Computed values

## B2 RuAl (space group Pm-3m), at 5 GPa
PET-MAD-S 1.6 (machine-learned potential) results
atomic volume: 13 Å³ per atom
experiment: RuAl (Pm-3m) at ambient pressure: volume = 13.39 Å³/atom (diffraction)

## ordered Hf0.5Zr0.5CrN2 (space group Pmm2)
MACE-MPA-0 (machine-learned potential) results
atomic volume: 10 Å³ per atom